Calculated properties

Within PBEsol, ferroelectric orthorhombic hafnium oxide (+0.75% biaxial strain in the (001) plane) is found to have a cell volume per atom of 11.2 Å3/atom. In experiments on unstrained HfO2 (P21/c), the volume is 11.53 Å³/atom (diffraction).

Within PET-OMat-S (machine-learned potential), monoclinic KLaZrTiO6 (space group P2/m, monoclinic) (at 3 GPa) is found to have a cell volume per atom of 13.0 Å3/atom.

tetragonal NaCuSc2Te4 (space group P4/mmm, tetragonal) was studied in AM05, where its formation enthalpy equals -0.75 eV atom⁻¹.

Within PBE, tetragonal CrMoO6 (space group P4/mmm, tetragonal) is found to have a calculated band-gap energy of 0.00 eV.

Within LDA, trigonal SnPt2Te6 (space group P-3m1, trigonal) is found to have a density of states within about 0.2 eV of the Fermi energy of 0.478 states/eV per atom.

Within MACE-MPA-0 (machine-learned potential), orthorhombic BaSrZrRuO6 (space group Pmmm, orthorhombic) is found to have a G_VRH of 67.54 GPa, a Young's modulus E in the Hill approximation of 177.3 GPa, a Hill-averaged Poisson ratio of 0.313, a longitudinal wave speed cL in a polycrystal of 6.402 km s⁻¹, a shear sound speed (polycrystalline) of 3.342 km s⁻¹ and a Debye temperature from elastic constants of 460.9 K.

rhombohedral In7PAs5Sb (space group R3m, rhombohedral) was studied in GFN1-xTB (tight binding), where its cell volume per atom equals 28.7 Å3/atom.

Within rev-vdW-DF2, Ti2PtPdSi4 (space group Pm) (+1% uniaxial strain along [010]) is found to have a density of states within about 0.2 eV of the Fermi energy of 0.421 states/eV per atom.

Within PBEsol, Ga (space group Cmce) is found to have an a-axis length of 4.474 angstrom, a c of 4.481 angstrom, a mass per unit volume of 6.087 g/cm3 and an avg. NN distance rNN of 2.480 angstrom. Measurements on it find a = 4.52 Å (A11, 293 K, on the paper's own axes) and a density of 5.91 g/cm³ (complex, 298 K).

A sheet of Re2SSe3 was studied in LDA (remark: doubtful), where its work function equals 4.65 eV.

rhombohedral InGaAl2O6 (space group R3, rhombohedral) (-0.8% uniaxial strain along [0001]) was studied in PBE, where its avg. transverse strain εT equals 0.163 %.

Within r2SCAN, trigonal MoSiC2 (space group P3m1, trigonal) (+2% biaxial strain in the (10-10) plane) is found to have a mean Fermi velocity ⟨vF⟩ of 3.638 10⁵ m/s, a strain energy per atom of 12.92 meV/atom and an average of the two in-plane principal stresses (tension taken as positive) of 8.640 GPa.

orthorhombic Ga3As2Sb (space group C222, orthorhombic) was studied in PET-OMat-S (machine-learned potential), where its energy relative to the I-4m2 ordering equals -1.204 meV/atom.

Li2TaNbO6 (space group R3) (-1.6% biaxial strain in the (0001) plane) was studied in PBEsol, where its calculated Eg (direct) equals 3.642 eV.

Within GLLB-SC, tetragonal aluminum phosphate (space group I-4, tetragonal) is found to have a calculated band-gap energy of 10.27 eV. When AlPO4 (phase not stated) is measured, the optical gap is 8.1 eV.

Within PBEsol, CsCl-type CoGa is found to have a density of states within about 0.2 eV of the Fermi energy of 0.591 states/eV per atom.

tetragonal Na3ScF2Cl4 (space group I4/mmm, tetragonal) was studied in r2SCAN, where its calculated Eg (direct) equals 5.000 eV.

orthorhombic ordered GeS0.5Se0.5 (space group Pmn21, orthorhombic) was studied in GLLB-SC, where its calculated band-gap energy equals 1.47 eV. When GeS0.5Se0.5 (alloy, Pnma) is measured, the band gap is 1.38 eV (polarised absorption and photoreflectance).

perovskite barium stannate was studied in GLLB-SC, where its electron effective mass equals 0.23 m_0. In experiments on BaSnO3 (cubic perovskite, Pm-3m), the electron mass is 0.19 m_e (film, 1.6e+19 carriers per cm³, n-type doped).

cubic SbNa3 (space group Fm-3m, cubic) was studied in r2SCAN, where its formation enthalpy equals -0.55 eV atom⁻¹. Experiment gives SbNa3 (P63/mmc) a formation enthalpy of -200 kJ/mol (298 K, thermochemical tables).

tetragonal SnHgS2 (space group P4/mmm, tetragonal) was studied in r2SCAN, where its density of states within about 0.2 eV of the Fermi energy equals 0.215 states/eV per atom.

Within r2SCAN, Pb2ZrTiO6 (space group Pmm2) (remark: doubtful: it includes the strain energy of another functional's geometry) is found to have a formation enthalpy of -2.68 eV atom⁻¹.

trigonal W2MoCrN4 (space group P3m1, trigonal) was studied in LDA (VWN) (remark: doubtful), where its density of states within about 0.2 eV of the Fermi energy equals 0.478 states/eV per atom.

tetragonal barium titanate (space group P4mm, tetragonal) (+2% uniaxial strain along [100]) was studied in rigid-ion Morse (force field) (remark: doubtful; without LO-TO splitting), where its highest-frequency Γ mode without LO–TO splitting equals 644 1/cm. In the lab, unstrained BaTiO3 (P4mm) shows a highest zone-centre phonon of 519 cm⁻¹ (polycrystal, Raman).

Within PBEsol, CSiO4 (space group F222) (remark: without LO-TO splitting) is found to have a highest-frequency Γ mode without LO–TO splitting of 1369 1/cm.

Within PBE, orthorhombic WPbSi2O8 (space group Pmmm, orthorhombic) is found to have a formation enthalpy of -1.64 eV atom⁻¹.

Within PBE+D3(BJ), monoclinic ordered WSe0.25S1.75 (space group Cm, monoclinic) (-2% biaxial strain in the (100) plane) (remark: doubtful) is found to have an electron effective mass of 0.44 m_0.

Within PBE+U, orthorhombic Gd2OsC4 (space group Ibam, orthorhombic) is found to have a formation enthalpy of -0.15 eV atom⁻¹.

rhombohedral Y2ScInN4 (space group R3m, rhombohedral) (-3.6% biaxial strain in the (0001) plane) was studied in LDA, where its electron effective mass equals 0.34 m_0.

Within TPSS, trigonal ordered Hg0.5Zn0.5Se (space group P3m1, trigonal) (+0.8% biaxial strain in the (10-10) plane) is found to have a cell volume per atom of 26.8 Å3/atom.

Within PBEsol, InNa3O2 (space group Pmmm) is found to have a formation enthalpy of -0.95 eV atom⁻¹.

trigonal Ga2AlN3 (space group P3m1, trigonal) (+1% biaxial strain in the (0001) plane) was studied in PBE, where its electron effective mass equals 0.21 m_0.